DFT results

Crystal; Symmetry; System; Theory; Remark; Result; measured
Pd₃Ni₃Ag₂AuSn₆; R3; -; DFT (r2SCAN); -; V/N 18.1 Å³/atom; -
MnRuBr6; C2/m; -; PBEsol+DMFT; -; "highest long-lived on-site d-electron moment in the paramagnetic (PM) phase 4.808 μ_B; largest instantaneous d-shell magnetic moment 4.827 μ_B"; -
MnPt₂PdCo₂; P4mm; -; PBEsol+DMFT; -; "highest long-lived on-site d-electron moment in the paramagnetic (PM) phase 3.397 μ_B; largest instantaneous d-shell magnetic moment 3.595 μ_B"; -
Mn₆FeCo₅; Immm; -; DFT (r2SCAN); -; "DOS within ~0.4 eV of E_F 0.649 states/eV per atom; electron spin polarization in an energy window around E_F 75.45 %; largest local magnetic moment (spin contribution) 3.064 μ_B"; -
La₂CI₂; P-3m1; -; r²SCAN+D3(BJ); -; enthalpy of formation -1.28 eV per atom; -
SrAl2O4; P21; -1.5% biaxial strain in the (100) plane; DFT (PBEsol); -; calculated minimum direct band gap 4.303 eV; unstrained SrAl2O4 (P21): optical gap = 6.5 eV (onset of fundamental absorption in VUV spectra)
Cd₃PbS₂Te₂; R3m; -; hybrid DFT (HSE06); -; V/N 32.2 Å³/atom; -
C₉H₈BrNO₂; P-1; at 8 GPa; r²SCAN+D3(BJ); -; V/N 7.9 Å³/atom; C9H8BrNO2 (P-1) at ambient pressure: volume = 11.08 Å³/atom (296 K, diffraction)
CaCrCl₆; R-3; -; r²SCAN+SOC; -; "DOS within ~0.2 eV of E_F 0.569 states/eV per atom; largest local magnetic moment (spin contribution) 2.564 μ_B; maximum absolute m_orb over all atomic sites 0.026 μ_B"; -
KLi₂LaCl₆; R3; -; hybrid DFT (HSE06); -; calculated bandgap 6.69 eV; -
NaCl-type BaO; -; -; N12; -; "Voigt-Reuss-Hill Poisson ratio ν_VRH 0.288; longitudinal sound velocity v_l (polycrystalline) 4.510 km s⁻¹; polycrystalline shear wave velocity 2.462 km s⁻¹; θ_D from the mean sound velocity 297.3 K"; Poisson's ratio = 0.297 (isotropic average of measured elastic constants), longitudinal speed of sound = 4.528 km/s (rock salt, 296 K, adiabatic, Hill average of single-crystal constants, ultrasonic pulse), transverse speed of sound = 2.43 km/s (rock salt, 298 K, adiabatic, Hill average of single-crystal constants, ultrasonic pulse), Debye temperature = 291 K (NaCl structure, from elastic constants, from measured elastic constants)
Ag₃PS₄; I-42m; -1% biaxial strain in the (001) plane; hybrid DFT (HSE06); -; "unit-cell parameter a 5.634 Å; c 11.02 Å; theoretical density 4.585 g/cm³; avg. NN distance r_NN 2.244 Å; shortest P nearest-neighbour distance 2.049 Å; maximum distance from P to its first-shell neighbors 2.049 Å"; -
YCu₂GeP; I4mm; -; HSEsol; -; DOS within ~0.2 eV of E_F 0.387 states/eV per atom; -
L12 Mn3Ge; Pm-3m; +1.6% biaxial strain in the (111) plane, other dimensions held; DFT (r2SCAN); doubtful; "DOS within ~0.2 eV of E_F 0.747 states/eV per atom; electron spin polarization in an energy window around E_F -25.37 %"; -
Hf₃Co₂Ni₂Si₅; Pmm2; -; hybrid DFT (HSE06); doubtful: it includes the strain energy of another functional's geometry; enthalpy of formation -0.54 eV per atom; -
Ge₆TeSe₃S₂; P1; -3% biaxial strain in the (001) plane; DFT (PBEsol); -; "unit-cell parameter a 6.575 Å; lattice parameter b 6.602 Å; c 6.882 Å; theoretical density 5.682 g/cm³; avg. NN distance r_NN 2.548 Å; shortest Ge nearest-neighbour distance 2.457 Å"; -
GeSnSSe; Pmm2; -; rVV10; -; V/N 24.9 Å³/atom; -
Zr₃TaSe₈; P2/m; -; hybrid DFT (HSE06); doubtful: it includes the strain energy of another functional's geometry; energy relative to the ordered R-3m structure 2.147 meV atom⁻¹; -
NbCoSe2; P-4m2; +3.6% biaxial strain in the (001) plane, other dimensions held; vdW-DF-cx; -; calculated bandgap 0.00 eV; -
Sc₄InGaC₂; R-3m; -; DFT (r2SCAN); -; "theoretical density 4.521 g/cm³; avg. NN distance r_NN 2.493 Å; unit-cell parameter a 3.322 Å; c 44.76 Å; average Sc-site bond length (3 nearest neighbors) 2.279 Å"; -
CaNiO; P4₂/mmc; on the lattice of CaNiN; r²SCAN+rVV10; doubtful: the average over energy may be far from the value at the Fermi level itself, and can even change the other way; DOS within ~0.2 eV of E_F 0.331 states/eV per atom; -
La₄Zn₄Al₃In; Pm; -1.5% uniaxial strain along [100]; CHGNet 0.3.0 (machine-learned potential); -; "strain energy E_s 0.315 meV atom⁻¹; longitudinal stress in uniaxial tension (+) or compression (−) -0.281 GPa"; -
B19 TiPt; Pmma; +4.5% uniaxial strain along [010]; r²SCAN+rVV10; -; "DOS within ~0.2 eV of E_F 1.018 states/eV per atom; mean Fermi velocity ⟨v_F⟩ 2.856 10⁵ m/s; strain energy E_s 27.09 meV atom⁻¹; longitudinal stress in uniaxial tension (+) or compression (−) 11.38 GPa"; -
Fe₂MnPdNi₄; P4/mmm; -; hybrid DFT (HSE06); -; net magnetization 1.64 μB/atom; -
ordered Sn₀.₅Si₀.₅As; I-42d; -; mBEEF; -; V/N 24.3 Å³/atom; -
C₃H₉BrSn; P2₁/m; -; vdW-DF-cx; -; calculated bandgap 4.43 eV; -
Mg₃WN₄; C2/m; +1% biaxial strain in the (001) plane, other dimensions held; hybrid DFT (HSE06); -; "calculated minimum direct band gap 3.811 eV; m_h* (harmonic average over directions) 0.838 mₑ; strain energy E_s 1.534 meV atom⁻¹; average in-plane stress (tensile positive) 2.121 GPa"; -
Mg₂GeSiP₄; I-4; -; DFT (PBEsol); -; V/N 21.4 Å³/atom; -
InAl₂As₃; Cm; Cm order; SCAN0; -; calculated bandgap 2.79 eV; -
TiCo5; F-43m; +0.75% biaxial strain in the (001) plane; EAM (force field); -; V/N 12.5 Å³/atom; -
FePb; P6/mmm; spins parallel; AM05; -; V/N 19.0 Å³/atom; -
MoFe₂AuN; P4/mmm; -; LAK; doubtful; net magnetization 1.06 μB/atom; -